In$_2$SbBi (R3m), +1.6% biaxial strain in the (0001) plane | GGA-PBEsol | lattice parameter along the a axis: 4.757 angstrom | length of lattice vector c: 22.67 angstrom | density ρ: 6.284 g/cm³ | mean distance to the closest neighbouring atom: 2.863 angstrom | minimum first-shell distance around Bi: 2.908 angstrom | longest Bi bond length in the first coordination shell: 2.909 angstrom
chalcopyrite lithium indium telluride | GGA-PBEsol | calculated E$_g$: 1.44 eV; vs experimental value: band gap 1.5 eV (tetragonal, direct)
ScAlSe2Te (R3m) | PBE+D3(BJ) | calculated E$_g$: 0.52 eV
TlGaPAs (P3m1), +2% uniaxial strain along [0001], other dimensions held | MACE-MPA-0 (machine-learned potential) | strain energy E$_s$: 3.349 meV/atom | uniaxial stress (+ tensile, − compressive): 2.038 GPa
HgPSe$_2$S, nanosheet | GGA-PBE | calculated E$_g$: 1.46 eV
YSc$_4$N$_5$ (I4/m) | PW91 (remark: doubtful: it includes the strain energy of another functional's geometry) | formation energy per atom: -2.11 eV atom⁻¹
ordered PbS$_{0.5}$Se$_{0.5}$, nanosheet, -1% uniaxial strain in its plane, at right angles to a shortest lattice vector | GGA-PBEsol (remark: doubtful) | calculated minimum direct energy gap: 1.204 eV
NbW (Cmmm), at 3 GPa | GGA-PBEsol | calculated E$_g$: 0.00 eV
Ga3Al2N5 (R3m) | MACE-MPA-0+D3(BJ) (machine-learned potential) | V/N: 11.0 Å3/atom
Ga$_3$PAsSb (P3m1) | PET-OMat-S (machine-learned potential) | shear modulus (VRH average): 33.79 GPa | VRH-averaged elastic modulus E: 84.14 GPa | stiffness matrix element C11: 102.8 GPa | stiffness matrix element C12: 30.73 GPa | stiffness matrix element C13: 28.77 GPa | stiffness matrix element C33: 113.1 GPa
alpha-magnesium bismuthide (P-3m1) | PET-OMat-S+D3(BJ) (machine-learned potential) | shear modulus (VRH average): 14.88 GPa | VRH-averaged elastic modulus E: 40.20 GPa | stiffness matrix element C11: 64.10 GPa | stiffness matrix element C12: 44.25 GPa | stiffness matrix element C13: 28.31 GPa | stiffness matrix element C33: 74.67 GPa; vs experimental value: shear modulus 13.4 GPa (resonant ultrasound spectroscopy), Young's modulus 36 GPa (by resonant ultrasound spectroscopy)
InAlPSb (R3m), +2% uniaxial strain along [11-20] | GGA-PBEsol (remark: doubtful: so small a gap may close between the k-points) | calculated E$_g$: 0.03 eV
ZrSSe, nanosheet | vdW-DF-C09 (remark: doubtful) | E$_{vac}$ − E$_{VBM}$: 5.72 eV
Zn$_3$SeTe$_2$ (Imm2) | GGA-PBEsol | directional harmonic mean hole mass ⟨1/m$_h$*⟩⁻¹: 0.192 m₀ | shear modulus (VRH average): 25.36 GPa | VRH-averaged elastic modulus E: 65.91 GPa | Poisson's ratio (Hill): 0.299 | longitudinal wave velocity of the polycrystalline aggregate: 3.962 km s⁻¹
Ag3BrI2 (P-3m1) | GGA-PBE | electron effective mass m*: 0.17 m₀
W4S3Se5 (P3m1), +1% biaxial strain in the (0001) plane | DFT-LDA | directional harmonic mean hole mass ⟨1/m$_h$*⟩⁻¹: 0.759 m₀